* CaGeF₆ (No. 166): PBE0 calculated direct gap Eg,dir 8.954 eV
* r-boron nitride, ε_biax = +1.5% in the (0001) plane: HSE06 calculated direct gap Eg,dir 6.004 eV; vs measured: BN (hexagonal (h-BN), P63/mmc): smallest direct gap 6.4 eV (film, 300 K, photocurrent spectroscopy)
* MgZrN₂ (No. 166), at 15 GPa: vdW-DF-C09 calculated direct gap Eg,dir 1.928 eV
* Au₃TaSe₂Te₂ (No. 35): HSE06 calculated direct gap Eg,dir 2.079 eV
* Ga₂Al₃Sb₃As₂ (No. 44): r2SCAN calculated direct gap Eg,dir 1.105 eV
* chalcopyrite CuBSe₂ (No. 122), +1.5% axial strain in the [110] direction: PBEsol calculated direct gap Eg,dir 1.276 eV
* ScAl₅N₆ (No. 156): PBEsol calculated direct gap Eg,dir 3.020 eV
* In4Al3As2Sb5 (R3m), +3% uniaxial strain along [0001]: HISS calculated direct gap Eg,dir 0.332 eV, strain energy 8.492 meV/atom, axial stress under uniaxial loading (tensile positive) 3.008 GPa
* CsKS (No. 166), at the lattice parameters of CsKSe: HSE06 calculated direct gap Eg,dir 2.932 eV
* GaP (P42/mnm): LDA calculated direct gap Eg,dir 1.213 eV; vs measured: GaP (zincblende, F-43m): smallest direct gap 2.78 eV (300 K)
* yttrium(III) telluride (No. 70): DD-RSH-CAM calculated direct gap Eg,dir 1.414 eV
* Cd₂Mg₂S₃Se (No. 25), at 1 GPa: sX-LDA calculated direct gap Eg,dir 2.383 eV
* Mg2SSe (P-4m2), +0.5% biaxial strain in the (100) plane: M05 calculated direct gap Eg,dir 5.257 eV
* germanium disulfide (No. 122), ε_biax = +1.2% in the (110) plane: rev-vdW-DF2 (remark: doubtful: it relaxed to a cell whose proportions differ from the given one's by over 8%) calculated direct gap Eg,dir 2.216 eV
* barium aluminum niobate (No. 225), +2% axial strain in the [111] direction: PBEsol calculated direct gap Eg,dir 3.013 eV
* SrAl₂C₂ (No. 164): AK13 calculated direct gap Eg,dir 2.085 eV
* InAl₂As₃ (No. 31): PBEsol0 calculated direct gap Eg,dir 2.178 eV
* InGa2Al3N6 (P3m1): HSE06 calculated direct gap Eg,dir 2.594 eV
* CaMgTl₂I₆ (No. 6): HISS calculated direct gap Eg,dir 4.175 eV
* Ba₂HfS₄ (No. 139): PBEsol calculated direct gap Eg,dir 0.788 eV
* MgZn2O3 (P3m1): HSE06@PBE calculated direct gap Eg,dir 3.055 eV; vs measured: MgZn2O3 (alloy, P63mc): band gap 3.99 eV (film, optical transmission)
* Sc3In3Al2N8 (P2/m), -3% uniaxial strain along [010], other dimensions held: CAM-B3LYP calculated direct gap Eg,dir 6.499 eV
* CsRb₂KH₄ (No. 123), ε_biax = -4.5% in the (001) plane: revTPSS calculated direct gap Eg,dir 2.658 eV
* CdB₂PbO₆ (No. 148), ε_biax = +1.2% in the (101̄0) plane: M06-SX calculated direct gap Eg,dir 3.812 eV